First-principles data

We ran r2SCAN meta-GGA on Bi2Cs3O12P3 (space group C2/c) and found that its average volume per atom is 17 Å^3/atom.

We ran r2SCAN+rVV10 on C9GaRbTe2 (space group Pmna) and found that its average volume per atom is 19 Å^3/atom.

We ran r2SCAN meta-GGA on Co8Ga4GeSc18Si (space group P4/mmm) and found that its average volume per atom is 18 Å^3/atom.

We ran r2SCAN+U on FeWO4 (space group P-1) and found that its average volume per atom is 11 Å^3/atom. When FeWO4 (P2/c) is measured, the volume is 11.26 Å³/atom (diffraction).

When CdMgP2Sr (space group Cm) is calculated with DFT (PBEsol), the average volume per atom is 23 Å^3/atom.

We ran r2SCAN meta-GGA on Hf3O12Y4 (space group P-1) and found that its average volume per atom is 13 Å^3/atom.

When AgKS2SeZr (space group P21/m) is calculated with r2SCAN meta-GGA, the average volume per atom is 24 Å^3/atom.

We ran r2SCAN meta-GGA on CoO2Pd delafossite and found that its average volume per atom is 10 Å^3/atom.

We ran r2SCAN meta-GGA on HfN (space group P63/mmc) and found that its average volume per atom is 12 Å^3/atom. Experimentally, HfN (Fm-3m) has a volume of 11.53 Å³/atom (diffraction).

When WTeO6 (space group P-3m1) is calculated with r2SCAN+U, the average volume per atom is 14 Å^3/atom.

When K5SbSe4 (space group Cmc21) is calculated with HSE06+D3, the average volume per atom is 33 Å^3/atom.

We ran HSE06 hybrid DFT on BiGaO6Te (space group P312) and found that its average volume per atom is 13 Å^3/atom.